Computed values

When La7Pd3 (space group P63mc) is calculated with DFT-r2SCAN, the highest lattice vibrational frequency is 125 cm-1, the average phonon wavenumber is 76 cm-1, the ΘD from the first moment of the phonon DOS is 145 K, the largest gap in the phonon spectrum is 0 cm-1, the vibrational zero-point energy is 14.1 meV atom⁻¹ and the specific heat at constant volume at 298 K is 0.191 J/(g K). In experiments on La7Pd3 (P63mc), the Debye temperature is 159 K (hexagonal Th7Fe3-type, calorimetric, heat capacity).
We ran DFT-r2SCAN on cubic Sr4Bi6O19 (space group I23) and found that its cell volume per atom is 15.8 Å³ per atom.
When rhombohedral ZnIn2SnO6 (space group R3) is calculated with DFT-r2SCAN, the longitudinal e_max is 1.24 C m⁻², the piezoelectric coefficient d33 maximized over crystal orientation is 5.1 pC/N, the largest piezoelectric shear constant d is 6.7 pC/N, the magnitude of the hydrostatic piezoelectric coefficient dh is 6.1 pC/N, the piezoelectric voltage constant g33 maximized over crystal orientation is 34.2 mV m/N and the highest thickness coupling coefficient k_t² is 4.4 %.
We ran DFT-r2SCAN on CuGaSeS (space group Cc) and found that its C46 is 0.3 GPa.
We ran DFT-r2SCAN on Hf7TiO16 (space group P1) and found that its F_vib(50 K) is 69 meV atom⁻¹, its F_vib(100 K) is 67 meV atom⁻¹, its F_vib(200 K) is 59 meV atom⁻¹, its F_vib(298 K) is 43 meV atom⁻¹, its F_vib(600 K) is -41 meV atom⁻¹ and its F_vib(1000 K) is -207 meV atom⁻¹.
When rhombohedral Sc2AlCrO6 (space group R3) is calculated with r²SCAN+U (remark: without LO-TO splitting), the top zone-centre optical mode is 699 cm-1.
We ran DFT-r2SCAN on orthorhombic ScPtP (space group Pnma) and found that its single-axis rms displacement u_rms (Sc, 298 K) is 0.071 Å, its single-axis rms displacement u_rms (Pt, 298 K) is 0.086 Å and its single-axis rms displacement u_rms (P, 298 K) is 0.073 Å.
When tetragonal Fe4Ge (space group I4/m) is calculated with DFT-PBEsol, the spin-resolved plasma frequency (majority channel) is 3.6 eV, the majority-spin electronic density of states N_↑(EF) is 0.42 per eV per atom, the e–ph coupling parameter λ_maj of majority-spin electrons is 0.24, the electron–phonon transport coupling constant λtr for majority-spin carriers is 0.24, the ωp for minority-spin electrons is 1.6 eV and the N(EF) for minority spin is 0.23 per eV per atom.
We ran r²SCAN+rVV10 on monoclinic AgCrO3F (space group C2/m) and found that its cell volume per atom is 13.7 Å³ per atom.
We ran DFT-r2SCAN on orthorhombic SrCu2O3 (space group Cmmm) (temp. 300 K) and found that its 3rd-order/2nd-order force ratio in percent for thermal displacements with classical statistics is 20, its four-phonon scattering as a percentage of all scattering of heat-carrying phonons is 6 and its 100 × κC/(κP + κC) is 3.
We ran r²SCAN+SOC on MgCd3Te4 (space group Amm2) and found that its Seebeck tensor component Saa at 900 K without doping is -480 μV/K, its undoped b-axis Seebeck coefficient at 900 K is -510 μV/K and its thermoelectric power of the undoped crystal parallel to the c axis at 900 K is -491 μV/K.
We ran DFT-r2SCAN on trigonal CsCu3O2 (space group P-3m1) and found that its highest infrared-active longitudinal optical mode frequency is 640 cm-1.
We ran DFT-r2SCAN on monoclinic AuGaS2 (space group Cc) and found that its spontaneous polarisation is 64.4 μC/cm2, its upper bound on the polarization switching barrier is 272 meV atom⁻¹, its polar well depth ΔE per atom (upper bound) is -46.9 meV atom⁻¹, its intrinsic coercive field Ec (upper bound) is 120 MV/cm and its energy of the nonpolar reference structure relative to the polar phase is -46.9 meV atom⁻¹.
We ran DFT-r2SCAN on tetragonal YZn12 (space group I4/mmm) and found that its critical temperature Tc (Coulomb pseudopotential μ* = 0.10) is 0.00 K and its critical temperature Tc (Coulomb pseudopotential μ* = 0.16) is 0.00 K.
When monoclinic CrSbO5 (space group C2/c) is calculated with DFT-HSE06, the ε_inf is 4.08, the refractive index n is 2.02, the linear birefringence is 0.176, the sub-bandgap reflectance is 0.114 and the electronic polarizability is 11.7 Å³ per formula unit.
We ran r²SCAN+U+rVV10 on CrI3 (space group R-3) and found that its single-axis rms displacement u_rms (Cr, 0 K) is 0.045 Å and its single-axis rms displacement u_rms (I, 0 K) is 0.044 Å.
When Zr2SbP (space group P63/mmc) is calculated with PBEsol+SOC, the total e–ph coupling constant is 0.13, the proportion of the total e-ph coupling strength λ carried by the three lowest-lying branches is 17 %, the critical temperature for superconductivity is 0.00 K, the Tc (anisotropic) is 0.00 K, the electronic specific heat coefficient γ including electron-phonon enhancement is 2.7 mJ/(K² mol of formula units) and the density of states at the Fermi level for both spins is 0.26 per eV per atom.
We ran r²SCAN+rVV10 and r²SCAN on Au3NbTe2Se2 (space group Cmm2) and found that its Raman shift of the strongest line is 180 cm-1, its percentage share of the strongest Raman line in the spectrum's area is 31, its scattering efficiency per unit path length and solid angle of the strongest Raman peak is 5600 ×10⁻⁹ per cm per sr, its differential Raman cross section per unit volume summed over all lines is 18000 ×10⁻⁹ per cm per sr and its mean optical dielectric constant is 9.12.
When rhombohedral HfS2 (hafnium disulfide) (space group R-3m) (temp. 600 K) is calculated with r²SCAN+rVV10, the median mean free path of heat carriers is 36 nm, the median heat-carrier speed is 3.2 km/s and the median τph (heat carriers) is 11 ps.
We ran r²SCAN+rVV10 on orthorhombic AuF2 (gold difluoride) (space group Immm) and found that its magnitude of the Au spin magnetic moment with spin-orbit coupling is 0.45 μB.
When CuZn2(AsO4)2 (space group P-1) is calculated with DFT-r2SCAN, the As–O nearest-neighbor distance is 1.67 Å, the Cu–O nearest-neighbor distance is 1.90 Å and the Zn–O nearest-neighbor distance is 1.95 Å.
When monoclinic SrPO3F (strontium monofluorophosphate) (space group P21/c) (temp. 300 K) is calculated with DFT-r2SCAN, the single-grain lattice thermal conductivity κl (a axis, 100 nm grain) is 1.7 W m⁻¹ K⁻¹, the lattice thermal conductivity κL of an individual 100 nm crystallite along the b axis is 1.9 W m⁻¹ K⁻¹ and the κL ∥ c (within one 100 nm grain) is 1.7 W m⁻¹ K⁻¹.
When orthorhombic MgCrO4 (magnesium chromate) (space group Cmcm) (temp. 300 K) is calculated with DFT-r2SCAN, the phononic part of the thermal conductivity for heat flow along the crystallographic a axis is 13 W m⁻¹ K⁻¹, the κL,b is 8.3 W m⁻¹ K⁻¹ and the lattice thermal conductivity along the c axis is 7.3 W m⁻¹ K⁻¹.
When Cu2InAlSe2S2 (space group P1) is calculated with DFT-r2SCAN, the F_vib(50 K) is 35 meV atom⁻¹, the F_vib(100 K) is 30 meV atom⁻¹, the F_vib(200 K) is 11 meV atom⁻¹, the F_vib(298 K) is -19 meV atom⁻¹, the F_vib(600 K) is -151 meV atom⁻¹ and the F_vib(1000 K) is -386 meV atom⁻¹.